First-principles data

[r2SCAN0] thallium silver telluride (TlAgTe2) (space group I-4m2, #119): a-axis length = 3.524 angstrom, c-axis lattice parameter = 18.925 angstrom; vs experimental value: a = 3.92, c = 15.22 Å (diffraction)
[HSEsol] yellow-phase caesium lead iodide: a-axis length = 10.459 angstrom, b lattice parameter = 4.757 angstrom, c-axis lattice parameter = 17.709 angstrom; vs experimental value: a = 10.455, b = 4.801, c = 17.773 Å (powder X-ray diffraction, on the paper's own axes)
[DFT (LDA)] DyGG (space group Ia-3d, #230): a-axis length = 12.125 angstrom; vs experimental value: a = 12.32 Å (garnet)
[SCAN] YbKSiS4 (space group P21, #4): a-axis length = 6.364 angstrom, b lattice parameter = 6.576 angstrom, c-axis lattice parameter = 8.477 angstrom, β = 107.32 degrees; vs experimental value: a = 6.316, b = 6.557, c = 8.571 Å (single crystal, 298 K, single-crystal X-ray diffraction, on the paper's own axes)
[BLYP] MgGa2S4 (space group C2/c): a-axis length = 13.282 angstrom, b lattice parameter = 23.242 angstrom, c-axis lattice parameter = 6.582 angstrom, β = 108.14 degrees
[revPBE] La5Si3 (space group I4/mcm): a-axis length = 8.056 angstrom, c-axis lattice parameter = 14.088 angstrom; vs experimental value: a = 7.95 Å
[DFT-PBE] Tl3VS4 (space group I-43m): a-axis length = 7.679 angstrom; vs experimental value: a = 7.504 Å (diffraction)
[PBE0] CeSn3 (space group Pm-3m): a-axis length = 4.743 angstrom; vs experimental value: a = 4.721 Å (powder, 293 K, X-ray diffraction)
[RPBE] orthorhombic gadolinium scandium oxide: a-axis length = 5.815 angstrom, b lattice parameter = 8.111 angstrom, c-axis lattice parameter = 5.556 angstrom; vs experimental value: a = 5.745, b = 7.929, c = 5.481 Å (diffraction, on the paper's own axes)
[HSE06+D3] beta-gallia: a-axis length = 12.171 angstrom, b lattice parameter = 3.024 angstrom, c-axis lattice parameter = 5.779 angstrom, β = 103.82 degrees; vs experimental value: a = 4.982, c = 13.433 Å (298 K, on the paper's own axes)
[PBE+D3] skutterudite rhodium triarsenide: a-axis length = 8.473 angstrom; vs experimental value: a = 8.443 Å (skutterudite, 298 K)
[r2SCAN+rVV10] Ag2MoO4 (space group Fd-3m): a-axis length = 9.241 angstrom; vs experimental value: a = 9.26 Å (spinel)
[vdW-DF3-opt2] cubic Hf3N4 (space group I-43d): a-axis length = 6.679 angstrom; vs experimental value: a = 6.702 Å (powder)
[rev-vdW-DF2] calcium magnesium silicide (space group Pnma, #62): a-axis length = 7.417 angstrom, b lattice parameter = 4.408 angstrom, c-axis lattice parameter = 8.263 angstrom; vs experimental value: a = 7.482, b = 4.432, c = 8.313 Å (on the paper's own axes)
[rVV10] L21 GaHfNi2: a-axis length = 6.114 angstrom; vs experimental value: a = 6.045 Å (diffraction)
[revPBE] barium iron fluoride (BaFeF4) (space group Cmc21, #36): a-axis length = 4.358 angstrom, b lattice parameter = 15.448 angstrom, c-axis lattice parameter = 5.937 angstrom; vs experimental value: a = 4.24, b = 14.873, c = 5.834 Å (diffraction, on the paper's own axes)